Task: estimate the r2SCAN meta-GGA result for ordered W0.25Mo0.75Se2 in P-6m2, No. 187 (+1% (0001) biaxial strain).
Answer: calculated lowest direct band-gap energy E_dir 1.304 eV

Q: What does DFT (PBE) give for Ta2VN3 in P-6, No. 174 (remark: doubtful)?
A: The density of states within about 0.2 eV of the Fermi energy is 0.184 states/eV per atom.

Q: What does DFT (PBEsol) give for a 2D sheet of SnPtS4 (biaxial in-plane strain ε = +2.4%)?
A: The average nearest-neighbor distance is 2.427 angstrom, the thickness between the outermost atoms is 2.718 angstrom, the shortest Pt–neighbor distance in the first coordination shell is 2.388 angstrom and the longest Pt bond length in the first coordination shell is 2.403 angstrom.

Task: estimate the DFT (PBEsol) result for bcc tantalum.
Answer: mean atomic volume 17.7 Å³ per atom
When it is measured, the volume is 18.06 Å³/atom (diffraction).

Q: What does MACE-MPA-0 (machine-learned potential) give for PZT 50/50 in Pmm2, No. 25 (remark: doubtful: the cell is unstable against strain in DFT)?
A: The modulus of rigidity (Hill average) is 24.03 GPa, the modulus of elasticity (Hill average) is 64.04 GPa, the VRH Poisson's ratio is 0.332, the longitudinal sound velocity vl (polycrystalline) is 3.614 km s⁻¹, the transverse sound velocity vt of the polycrystalline aggregate is 1.812 km s⁻¹ and the Debye temperature from elastic constants is 246.8 K.
Experiment gives PbZr0.5Ti0.5O3 (alloy) a shear modulus of 30 GPa (ceramic, sample possibly porous).

Task: estimate the DFT (PBE) result for CsCl-type TlBr in Pm-3m.
Answer: conduction-band effective mass 0.18 m_e
Experiment gives TlBr (Pm-3m) an electron mass of 0.525 m_e (CsCl structure, polaron mass, R point).

Task: estimate the r2SCAN meta-GGA result for EuNi2As2 in I4/mmm, No. 139.
Answer: net magnetization 1.37 μB per atom

Q: What does PBE+D4 give for ordered Cd0.5Zn0.5Te in P-4m2, No. 115?
A: The mean atomic volume is 31.7 Å³ per atom.

Q: What does DFT (PBEsol) give for Ba2TiNbO6 in P4/mmm, No. 123 (in the Sr2TiNbO6 lattice)?
A: The average nearest-neighbor distance is 2.128 angstrom and the mean distance d_avg of the 12 nearest atoms from the Ba site is 2.800 angstrom.

Q: What does revTPSS give for Ni6CdAlC2 in P4/mmm, No. 123?
A: The density of states within about 0.2 eV of the Fermi energy is 0.541 states/eV per atom.

Task: estimate the HSE03 result for CuAlAsCl in R3m, No. 160 (+1.2% (0001) biaxial strain).
Answer: calculated lowest direct band-gap energy E_dir 2.151 eV

Task: estimate the PET-OMat-S (machine-learned potential) result for Rb2PtC2 in P-3m1.
Answer: mean atomic volume 27.1 Å³ per atom
In experiments on it, the volume is 26.08 Å³/atom (diffraction).

Task: estimate the DFT (PBE) result for willemite-II silicon nitride in I-43d, No. 220 (under uniaxial strain of +2% in the [001] direction, other dimensions fixed) (remark: without LO-TO splitting).
Answer: maximum zone-center phonon frequency (no LO-TO splitting) 885 cm^-1
As measured, unstrained Si3N4 (P63/m) has a highest zone-centre phonon of 1047 cm⁻¹ (Raman).

Q: What does DFT (PBE) give for Hf2Ti2C3N in R-3m, No. 166 (-1.5% strain applied along the [0001] axis)?
A: The calculated Eg is 0.00 eV.

Q: What does HSE06@PBE give for Ga2PAs in P3m1?
A: The calculated lowest direct band-gap energy E_dir is 1.616 eV.
As measured, GaP0.5As0.5 (alloy, F-43m) has a smallest direct gap of 2.04 eV (polycrystal, 1e+17 carriers per cm³, 300 K, electroreflectance).

Q: What does DFT (PBE) give for hafnium silicate in Pmc2_1, No. 26?
A: The ΔHf is -2.96 eV/atom.
When HfSiO4 (I41/amd) is measured, the formation enthalpy is -3.542 eV/atom (powder, 298 K, drop solution calorimetry).